Calculated properties

intermetallic Ir3Zn (P-6m2)
functional: PBEsol
atomic volume: 13.9 Å³/atom

palladium cobalt indium antimonide PdCo2InSb (P3m1)
functional: MACE-MPA-0 (machine-learned potential)
atomic volume: 16.5 Å³/atom

yttrium gallium aluminum nitride Y2Ga2AlN5 (R-3m)
functional: r2SCAN+rVV10
atomic volume: 11.2 Å³/atom

Ga5N4P (R3m)
functional: rMS-RPBEl
atomic volume: 13.2 Å³/atom

intermetallic Pt3RhCu2Al6 (I4mm), +1% (001) biaxial strain
functional: PBEsol
atomic volume: 13.8 Å³/atom

intermetallic SrGdAu2Ga2 (P-3m1)
functional: HSE06
atomic volume: 23.4 Å³/atom

Zn2Si (Immm)
functional: rVV10
remark: doubtful: it relaxed to a cell whose proportions differ from the given one's by over 8%
atomic volume: 16.3 Å³/atom

MgZnSSe (P4/mmm)
functional: revTPSS
atomic volume: 18.1 Å³/atom

gold sulfide Au2S (Pn-3m), under 4 GPa pressure
functional: HSE06
atomic volume: 23.7 Å³/atom
experiment: Au2S (Pn-3m) at ambient pressure: volume = 21.09 Å³/atom (diffraction)

yttrium cobalt ruthenium phosphide Y2Co3RuP4 (C222)
functional: HSE06
atomic volume: 14.1 Å³/atom

GeSnTeSe (Cm)
functional: vdW-DF-cx
atomic volume: 27.4 Å³/atom

Hg2Cd3S4Se (R3m)
functional: HISS
atomic volume: 25.9 Å³/atom

HfSnO4 (I-4m2)
functional: vdW-DF3-opt2
atomic volume: 14.1 Å³/atom

hafnium tin selenide HfSn2Se6 (R-3)
functional: r2SCAN+D3(BJ)
atomic volume: 26.4 Å³/atom

intermetallic Co2HfGa (P4/mmm), +1.5% (001) biaxial strain
functional: HSE06
atomic volume: 13.6 Å³/atom

zinc blende BP, -3.6% (111) biaxial strain
functional: PBEsol
atomic volume: 10.8 Å³/atom
experiment: unstrained BP (F-43m): volume = 11.77 Å³/atom (diffraction)

intermetallic BaZnGa (P63/mmc)
functional: HSE06
atomic volume: 29.6 Å³/atom

gallium aluminum arsenide GaAl3As4 (P2/m)
functional: r2SCAN
atomic volume: 18.4 Å³/atom

barium beryllium phosphide BaBe2P2 (I4/mmm)
functional: PBEsol
atomic volume: 17.5 Å³/atom

BaMgAsF (P4/nmm)
functional: vdW-DF2
atomic volume: 25.0 Å³/atom

NbWSSe3 (P3m1), under 4 GPa pressure
functional: GFN1-xTB (tight binding)
atomic volume: 16.8 Å³/atom

intermetallic Ta2NiAl3 (P63/mmc), under 20 GPa pressure
functional: SOGGA
atomic volume: 13.2 Å³/atom

chalcopyrite AgGaS2 (I-42d), -1.2% uniaxial strain along [110]
functional: HSE06
atomic volume: 21.7 Å³/atom
experiment: unstrained AgGaS2 (I-42d): volume = 21.30 Å³/atom (diffraction)

RbMg4P2As (P4/mmm)
functional: LDA
atomic volume: 23.6 Å³/atom